{"formula": "Au3AlRh2S6", "sg": "C2/m, No. 12", "xc": "rSCAN", "remark": "doubtful: it includes the strain energy of another functional's geometry", "energy of mixing from AuRhS2 and AuAlS2 in the R-3m structure [meV/atom]": -26.30}
{"formula": "SrLi2SiTe4", "sg": "I-42m", "xc": "HSE", "volume [Å³ per atom]": 30}
{"formula": "BaRh3Ge2", "sg": "P6/mmm", "xc": "LDA", "remark": "doubtful: the k-mesh, or the interpolation on it, may be too coarse", "density of states within about 0.2 eV of the Fermi level [states/eV per atom]": 0.278}
{"formula": "Cu2AlGaO4", "sg": "P-3m1", "case": "1 + 1 superlattice", "xc": "r²SCAN", "density [g/cm³]": 5.724, "mean distance to the nearest neighbour [Å]": 1.882, "lattice constant a [Å]": 2.908, "lattice constant c [Å]": 11.40, "mean distance from Al to its 6 nearest neighbours [Å]": 1.926, "mean distance from Ga to its 6 nearest neighbours [Å]": 1.972}
{"formula": "Ti6HfSiC4", "sg": "P-6m2, No. 187", "xc": "GGA-PBEsol", "volume [Å³ per atom]": 13}
{"formula": "La2Ge2Se", "sg": "R-3m, No. 166", "case": "at 2 GPa", "xc": "HSE", "calculated band gap [eV]": 0.0}
{"formula": "Sn2SiGe5", "sg": "Cm, No. 8", "case": "+2% biaxial strain in the (001) plane", "xc": "r²SCAN", "lowest optical phonon at the zone centre (negative if imaginary) [cm⁻¹]": 52.54}
{"formula": "MoZn2Ga", "sg": "P4/mmm, No. 123", "xc": "BLYP", "remark": "without LO-TO splitting", "top optical phonon [cm⁻¹]": 212}
{"formula": "alpha-Al4SiC4", "case": "+2.25% uniaxial strain along [11-20]", "xc": "r2SCAN+D3(BJ)-ATM", "energy relative to the unstrained cell [meV/atom]": 5.776, "uniaxial stress, positive in tension [GPa]": 7.295}
{"formula": "Ca4Si2Se7S", "sg": "Pm, No. 6", "case": "+0.8% biaxial strain in the (100) plane", "xc": "r²SCAN", "lattice constant a [Å]": 6.182, "lattice constant b [Å]": 9.994, "lattice constant c [Å]": 6.286, "density [g/cm³]": 3.673, "mean distance to the nearest neighbour [Å]": 2.417, "shortest distance from Se to its first shell of neighbours [Å]": 2.268}
{"formula": "Hf3ZrO8", "sg": "P-4m2, No. 115", "xc": "GGA-PBEsol", "remark": "without LO-TO splitting", "top optical phonon [cm⁻¹]": 659}
{"formula": "GeSiC", "sg": "P3m1", "case": "at 3 GPa", "xc": "LDA", "density of states within about 0.2 eV of the Fermi level [states/eV per atom]": 0.190}
{"formula": "TlO3Br", "sg": "R3m, No. 160", "xc": "GGA-PBEsol", "mean electronic relative permittivity": 4.027, "long-wavelength refractive index (mean over directions)": 2.007, "birefringence (extraordinary less ordinary index)": -0.193}
{"formula": "Li3Ga", "sg": "Fm-3m, No. 225", "case": "-1.2% biaxial strain in the (110) plane", "xc": "MVS", "density of states within about 0.2 eV of the Fermi level [states/eV per atom]": 0.361, "mean Fermi velocity [10⁵ m/s]": 8.888}
{"formula": "ScBiAs2Se4Te2", "sg": "Cm, No. 8", "xc": "MS0", "mean electron mass [electron masses]": 0.21}
{"formula": "inverse Heusler Fe2CoSi", "case": "+1.5% biaxial strain in the (001) plane, other dimensions held", "experiment": "unstrained Fe2CoSi (F-43m): saturation moment per atom = 1.22 μB (polycrystal, 5 K, SQUID magnetometry at 5 T)", "xc": "SCAN", "net moment [μB per atom]": 1.3}